Calculated properties

compound	lab value	functional	calculated electronic energy gap E_g in the G0W0 approximation [eV]
tetradymite (Bi₂Te₂S)	band gap 0.22 eV (polycrystal, from the Seebeck coefficient against temperature)	G₀W₀@r²SCAN	0.73